First-principles data

trigonal Se in P3221 by r2SCAN+rVV10 -> static dielectric constant 12; vs measured: static permittivity = 8.5 (trigonal)
Nd2Te3 in Pnma by optB88-vdW -> lattice constant a 12.360 Å, lattice constant b 4.428 Å, lattice constant c 12.017 Å; vs measured: a = 12.186, b = 4.387, c = 11.869 Å (153 K, diffraction, on the paper's own axes)
MnBi2Te4 in R-3m by vdW-DF2 (remark: without LO-TO splitting) -> highest zone-center phonon 131 cm⁻¹
orthorhombic InLaO3 in Pnma by r2SCAN0 -> lattice constant a 5.912 Å, lattice constant b 8.198 Å, lattice constant c 5.703 Å; vs measured: a = 5.722 Å (orthorhombic perovskite, a, setting, on the paper's own axes)
gamma-CuI in F-43m by r²SCAN -> highest phonon at Γ with LO-TO splitting 144 cm⁻¹, LO phonon at Γ 144 cm⁻¹; vs measured: zone-centre LO phonon = 151 cm⁻¹ (zincblende, 40 K)
rutile ZnF2 in P42/mnm by HSE06 -> volume 12 Å³ per atom; vs measured: volume = 11.56 Å³/atom (diffraction)
Al6BeO10 in P21/c by r2SCAN0 -> calculated band gap 9.0 eV
PbSiO3 in P2/c by AM05 -> volume 15 Å³ per atom; vs measured: volume = 14.93 Å³/atom (diffraction)
rhombohedral B4C in R-3m, on the r2SCAN structure by LC-ωPBE -> calculated band gap 7.4 eV; vs measured: band gap = 2.0 eV (icosahedral)
Co3YB2 in P6/mmm by revPBE+D3 -> magnetic moment 0.0 μB per atom
AlB2-type CrB2 by RPBE -> longitudinal speed of sound 9.57 km/s, transverse speed of sound 5.90 km/s, Debye temperature 966 K; vs measured: Debye temperature = 726 K
K in Im-3m by rVV10 -> lattice constant a 5.135 Å; vs measured: a = 5.23 Å